| crystal | space group | case | functional | calculated band-gap energy [eV] | measured |
|---|---|---|---|---|---|
| Bi2 O4 Se1 Th1 | #123 | - | HSE06 hybrid DFT | 0.77 | - |
| I1 Li1 O6 Pb1 | #149 | - | HSE06 hybrid DFT | 3.03 | - |
| Na2ZrS3 | C2/m | - | HSE06 hybrid DFT | 2.68 | - |
| Ge1 Hf2 S6 | #164 | - | HSE06 hybrid DFT | 1.18 | - |
| Ti2CuCd | P4mm | - | DFT (PBEsol) | 0.00 | - |
| MgBe2N2 | Pnma | - | HSE06 hybrid DFT | 5.32 | - |
| Li1 Mg1 Pd1 | #55 | - | r2SCAN meta-GGA | 0.00 | - |
| Mg3 Na4 O10 Sb2 | #1 | - | r2SCAN meta-GGA | 3.65 | - |
| LaCoC | Cmcm | - | r2SCAN+rVV10 | 0.00 | - |
| Cs2 O3 Sn2 | #31 | - | HSE06 hybrid DFT | 3.32 | - |
| LaZrTa5W3 | P4/nmm | no spin | r2SCAN meta-GGA | 0.00 | - |
| anduoite (ruthenium diarsenide) | - | - | HSE06 hybrid DFT | 0.96 | band gap 0.8 eV |
| Br2 F1 Rb1 | #194 | - | r2SCAN meta-GGA | 2.29 | - |
| ZrIrCuSn | F-43m | - | r2SCANh | 0.75 | - |
| Ac1 K1 Se4 Si1 | #4 | - | r2SCAN+rVV10 | 2.64 | - |
| Ca1 Li2 O2 | #62 | - | DD-r2SCANH | 7.63 | - |
| ilmenite-type cadmium metagermanate | - | - | HSE06 hybrid DFT | 3.36 | - |
| Ce1 Hf1 N2 | #166 | - | HSE06 hybrid DFT | 0.00 | - |
| I14 Pb6 Pt1 | #2 | - | HSE06 hybrid DFT | 2.24 | - |
| Al3 La1 Th1 | #63 | - | r2SCAN meta-GGA | 0.00 | - |
| B2 La1 Ni2 | #139 | - | r2SCAN meta-GGA | 0.00 | - |
| Cs2 Cu2 Se4 Ti1 | #132 | - | r2SCAN meta-GGA | 1.58 | - |
| trirutile magnesium bismuthate | - | - | HSE06 hybrid DFT | 1.04 | band gap 1.8 eV (approximate, n-type conducting) |
| Rb2ZrF6 (rubidium hexafluorozirconate) | #164 | - | r2SCAN meta-GGA | 7.61 | - |
| CsCl-type YCu | - | - | r2SCAN meta-GGA | 0.00 | band gap 0 eV (B2 (CsCl type), a metal, no gap) |
| Hg1 N2 Th2 | #139 | - | r2SCAN meta-GGA | 0.00 | - |
| Al1 Ga1 O3 | #33 | - | HSE06 hybrid DFT | 5.44 | Al1 Ga1 O3 (alloy, R-3c): band gap 6.45 eV (film, XPS energy-loss onset) |
| NaOH (sodium hydroxide) | #62 | - | HSE06 hybrid DFT | 5.30 | - |
| Li4 Mg5 O7 | #164 | - | r2SCAN meta-GGA | 5.72 | - |
| vacancy-ordered double perovskite cesium tellurium chloride | - | - | HSE06 hybrid DFT | 3.29 | optical gap 3.15 eV (powder, 300 K, UV-vis absorption) |
| cubic perovskite BaFeO3 | - | - | r2SCAN+U | 0.00 | - |
| Ba1 Bi1 Li1 | #194 | - | HSE06+D3 | 0.94 | - |